Simulation summary

Within SevenNet-l3i5 (machine-learned potential), Ta2V2TiC5 (I4/mmm) is found to have an enthalpy of formation of -0.6 eV/atom.

Within DFT-PBEsol, Ge$_2$BiSbS$_5$ (Cm) (-1.5% [001] uniaxial strain, lateral dimensions fixed) (remark: doubtful: the gap is so narrow that the bands may be crossed or inverted) is found to have a calculated bandgap of 0.1 eV.

kesterite copper magnesium tin sulfide ((001) in-plane biaxial strain of +3%) was studied in PET-MAD-S 1.6 (machine-learned potential), where its E(ε) − E(0) equals 6.731 meV/atom and its direction-averaged in-plane stress σ$_{ip}$ (positive for tension) equals 1.702 GPa.

Within DFT-PBEsol, antifluorite dirubidium telluride is found to have a lowest q = 0 optical phonon frequency ν$_{opt}$ (minus sign if imaginary) of 71.76 cm⁻¹, a one-third of the trace of the high-frequency dielectric tensor of 3.517, a direction-averaged n(0) of 1.875 and a Δn (n$_e$ − n$_o$) of 0.000.

Within AM05, NaGa$_4$ (I4/mmm) (uniaxial strain ε = +0.5% along [001]) (remark: without LO-TO splitting) is found to have a highest Γ-point phonon frequency of 250 cm⁻¹.

W$_2$TiVO$_8$ (Pmmm) was studied in DFT-r2SCAN (remark: doubtful: the cells may be in different spin or electronic states, so their differences needn't come from the stated change), where its near-Fermi-level density of states (DOS, window half-width ≈ 0.4 eV) equals 0.575 states/eV per atom.

Ti$_2$NbMoN$_4$ (P3m1) (uniaxial strain ε = +1% along [1$\bar{1}$00]) was studied in WC, where its near-Fermi-level density of states (DOS, window half-width ≈ 0.2 eV) equals 0.649 states/eV per atom.

Within PBE+D3(BJ), CdI2-type vanadium(IV) telluride (uniaxial strain ε = +2% along [0001]) is found to have a volume per atom of 24 Å^3/atom. In the lab, unstrained VTe2 (C2/m) shows a volume of 24.47 Å³/atom (diffraction).

Within DFT-HSE06, zinc-blende ScN (F-43m) is found to have a calculated E$_g$^dir of 3.614 eV. Experiment gives ScN (rock-salt, Fm-3m) a smallest direct gap of 2.1 eV.

GaAl$_3$N$_4$ (R$\bar{3}$m) ((11$\bar{2}$0) in-plane biaxial strain of +0.75%) was studied in MACE-MPA-0 (machine-learned potential), where its volume per atom equals 9 Å^3/atom.

Within rev-vdW-DF2, GeSn2C3 (P3m1) is found to have an a of 3.057 Å, a unit-cell edge length c of 11.35 Å, a theoretical density of 6.257 g/cm3, a mean distance to the closest neighbouring atom of 1.984 Å, a shortest C–neighbor distance in the first coordination shell of 1.448 Å and a maximum distance from C to its first-shell neighbors of 1.848 Å.

Within DFT-PBE, CaHfPd$_4$P$_4$ (C2/m) (uniaxial strain ε = -2% along [010]) is found to have a calculated bandgap of 0.0 eV.

zinc-blende ZnS (F-43m) was studied in DFT-r2SCAN, where its volume per atom equals 20 Å^3/atom. As measured, it has a volume of 19.78 Å³/atom (diffraction).

InGaO3 (R32) (-1.2% biaxial strain in the (0001) plane) was studied in PET-OMat-S (machine-learned potential), where its E(ε) − E(0) equals 3.583 meV/atom and its direction-averaged in-plane stress σ$_{ip}$ (positive for tension) equals -4.158 GPa.

Within HSE06@PBE, aluminum orthoniobate (Cmmm) is found to have a calculated bandgap of 3.4 eV.

Within SCAN, ZrW$_2$ (Fd$\bar{3}$m) is found to have a near-Fermi-level density of states (DOS, window half-width ≈ 0.2 eV) of 0.451 states/eV per atom.

CdSiN$_2$ (P$\bar{6}$m2) was studied in r2SCAN+rVV10, where its electronic density of states at the Fermi level N(E$_F$) equals 0.441 states/eV per atom and its mean magnitude of the group velocity on the Fermi surface equals 4.092 10⁵ m/s.

L12 Fe3Pt (Pm-3m) (-2% uniaxial strain along [001]) was studied in DFT-PBEsol, where its magnetization M equals 2.0 Bohr magnetons per atom. As measured, unstrained Fe0.75Pt0.25 (alloy, Fm-3m) has a saturation moment per atom of 2.2 μB (magnetization).

Within DFT (LDA), Zr$_3$GeO$_8$ (I$\bar{4}$2m) ((001) in-plane biaxial strain of +0.8%) is found to have a volume per atom of 11 Å^3/atom. In experiments on unstrained Zr3GeO8 (I-42m), the volume is 10.91 Å³/atom (diffraction).

Within DFT-PBE, sodium plumbite (C2/c) is found to have a volume per atom of 20 Å^3/atom.

Within DFT-PBE, hafnium zirconate (P$\bar{4}$m2) (uniaxial strain ε = +3% along [001]) is found to have a strain averaged over the two transverse directions of -0.267 %.

brookite titanium(IV) oxide ((001) in-plane biaxial strain of -1.5%) was studied in DFT-PBE, where its a equals 5.101 Å, its b equals 9.125 Å, its unit-cell edge length c equals 5.589 Å, its theoretical density equals 4.079 g/cm3, its mean distance to the closest neighbouring atom equals 1.877 Å and its shortest Ti–neighbor distance in the first coordination shell equals 1.860 Å. As measured, TiO2 (Pbca) has a = 5.145, b = 9.184, c = 5.447 Å (diffraction, on the paper's own axes). As measured, unstrained TiO2 (brookite, Pbca) has a density of 4.14 g/cm³.

zinc-blende ZnTe was studied in rSCAN (remark: without LO-TO splitting), where its highest Γ-point phonon frequency equals 175 cm⁻¹. In the lab, ZnTe (F-43m) shows a highest zone-centre phonon of 177 cm⁻¹ (zinc blende, single crystal, 300 K, off-resonance Raman).

CaCuF4 (I4/mcm) was studied in DFT-PBE, where its conduction-band effective mass equals 3.11 m₀.